{"compound": "MgCd3S4", "space_group": "R3m", "system": "ε_biax = -4.5% in the (10-10) plane, all other strains zero", "method": "PET-OMAD-S (machine-learned potential)", "energy relative to the unstrained structure [meV atom⁻¹]": 43.46, "avg. in-plane stress (+ = tension) [GPa]": -6.992}
{"compound": "La2Ni2GeSi", "space_group": "P-6m2", "method": "PET-OMat-S (machine-learned potential)", "bulk elastic modulus [GPa]": 85}
{"compound": "Al2At3", "space_group": "I41/amd", "method": "LDA", "remark": "doubtful: the k-mesh, or the interpolation on it, may be too coarse", "DOS near EF (about ±0.2 eV) [states/eV per atom]": 0.478}
{"compound": "RbCl2", "space_group": "I4/mmm", "method": "MACE-MPA-0 (machine-learned potential)", "lowest optical-branch frequency at the BZ center (negative for an imaginary mode) [cm^-1]": 36.63}
{"compound": "Ca2IrH5", "space_group": "I4mm", "method": "HSE12s", "remark": "doubtful", "electron effective mass m* [m_e]": 0.58}
{"compound": "Y3Ir2Cu", "space_group": "P4/mmm", "method": "LDA", "volume per atom [Å³ per atom]": 19.2}
{"compound": "Ag2CdGeTe2Se2", "space_group": "C2", "method": "HSE12", "calculated minimum direct band gap [eV]": 1.002}
{"compound": "W2Nb2CN3", "space_group": "Amm2", "system": "lattice parameters set to Ta2Nb2CN3 values", "method": "HISS", "DOS near EF (about ±0.2 eV) [states/eV per atom]": 0.197}
{"compound": "TiCuAu", "space_group": "I4mm", "method": "PBEsol", "lowest optical-branch frequency at the BZ center (negative for an imaginary mode) [cm^-1]": 151.3}
{"compound": "In3GaAs3Sb", "space_group": "Pm", "system": "+1.5% uniaxial strain along [001]", "method": "HSE06", "volume per atom [Å³ per atom]": 28.9}
{"compound": "alumina", "space_group": "P63/mmc", "system": "P = 4 GPa", "method": "rSCAN", "volume per atom [Å³ per atom]": 8.8, "experiment": "Al2O3 (R-3c) at ambient pressure: volume 8.47 Å³/atom (diffraction)"}
{"compound": "V2TiS5Te", "space_group": "P3m1", "method": "r2SCAN+D3(BJ)", "formation energy [eV/atom]": -1.07}
{"compound": "BaSrZnMoO6", "space_group": "F-43m", "method": "LDA+U", "volume per atom [Å³ per atom]": 12.4}
{"compound": "PtAl", "space_group": "Pmmn", "method": "EAM (force field)", "remark": "doubtful: it relaxed to a cell whose proportions differ from the given one's by over 8%; without LO-TO splitting", "top zone-centre optical mode [cm^-1]": 299}
{"compound": "GeSi3", "space_group": "P-4m2", "system": "+0.75% (001) biaxial strain", "method": "Tersoff (force field)", "energy relative to the unstrained structure [meV atom⁻¹]": 1.044, "avg. in-plane stress (+ = tension) [GPa]": 1.080}
{"compound": "CrB-type nickel monoboride", "system": "+3% shear deformation between [010] and [100]", "method": "LDA", "DOS near EF (about ±0.2 eV) [states/eV per atom]": 0.278, "mean magnitude of the group velocity on the Fermi surface [10⁵ m/s]": 4.645, "energy relative to the unstrained structure [meV atom⁻¹]": 3.137, "stress in shear [GPa]": 4.375}